- LiAgIn2Te4 (No. 82): PET-OMat-S (machine-learned potential) bulk modulus K 27 GPa
- RbMgBi (No. 129): DFT (r2SCAN) bulk modulus K 20 GPa
- TiSi3C4 (P-4m2): DFT-PBEsol bulk modulus K 204 GPa
- infinite-layer SrCuO2 (No. 123): CHGNet 0.3.0 (machine-learned potential) bulk modulus K 105 GPa
- ordered Zn0.25Cd0.75Se (No. 215): Stillinger-Weber (force field) bulk modulus K 57 GPa
- ordered ScGa0.5Al0.5O3 (No. 8): MACE-MPA-0 (machine-learned potential) bulk modulus K 123 GPa
- InGaS3 (No. 148): DFT-PBE bulk modulus K 76 GPa
- ordered In0.75Ga0.25S (No. 6): PBE+D3(BJ) bulk modulus K 31 GPa
- B1 lanthanum nitride: DFT-PBE bulk modulus K 123 GPa; vs experimental value: bulk modulus = 135.5 GPa (powder, high-pressure XRD)
- LuCdGe (No. 186): PET-MAD-S 1.6 (machine-learned potential) bulk modulus K 76 GPa
- CuCo2Ni3 (No. 12): EAM (force field) bulk modulus K 172 GPa
- TaRuNiAl (No. 99): PET-OMat-S (machine-learned potential) bulk modulus K 192 GPa
- wurtzite AlN (P63mc): DFT-PBE bulk modulus K 195 GPa; vs experimental value: bulk modulus = 202 GPa (wurtzite)
- Cr4NbN5 (No. 71): PET-OMat-S (machine-learned potential) bulk modulus K 220 GPa
- SiGe (Pmc21): DFT-PBE bulk modulus K 75 GPa
- AlLa (No. 221): DFT (r2SCAN) bulk modulus K 51 GPa
- Ag3Zn3CdSn (No. 25): SevenNet-0 (machine-learned potential) bulk modulus K 63 GPa
- MnFePt6 (No. 123): MACE-MPA-0 (machine-learned potential) bulk modulus K 238 GPa
- Ga5AlAs5Sb (P3m1): MACE-MPA-0 (machine-learned potential) bulk modulus K 62 GPa
- NbW3C2N2 (No. 25): PET-MAD-S 1.6 (machine-learned potential) bulk modulus K 299 GPa
- ordered Ga0.5Al0.5P (No. 156), on the lattice of GaAlAs2: DFT-PBE bulk modulus K 43 GPa
- wurtzite cadmium oxide: PET-OMAD-S (machine-learned potential) bulk modulus K 102 GPa; vs experimental value: CdO (Fm-3m): bulk modulus = 140 GPa
- PtAu (No. 166): EAM (force field) bulk modulus K 213 GPa
- MgCo2O3 (No. 156): rigid-ion Morse (force field) (remark: not the ground state) bulk modulus K 119 GPa
- BaAu2Se2 (No. 139): DFT-PBEsol bulk modulus K 68 GPa
- Sn2GeSi (P-4m2): GFN1-xTB (tight binding) bulk modulus K 66 GPa
- epsilon-zirconium dihydride (No. 139): DFT (LDA) bulk modulus K 147 GPa; vs experimental value: bulk modulus = 125 GPa
- SnGe (P63mc): PET-MAD-S 1.6 (machine-learned potential) bulk modulus K 51 GPa
- iron palladium (No. 166): MEAM (force field) bulk modulus K 169 GPa
- FeAl2 (No. 139), on the lattice of RuAl2: DFT-PBEsol bulk modulus K 104 GPa
- Hf3As4 (No. 220): PET-OMat-S (machine-learned potential) bulk modulus K 120 GPa
- Cu3F2Br4 (I4/mmm): PET-MAD-S 1.6 (machine-learned potential) bulk modulus K 38 GPa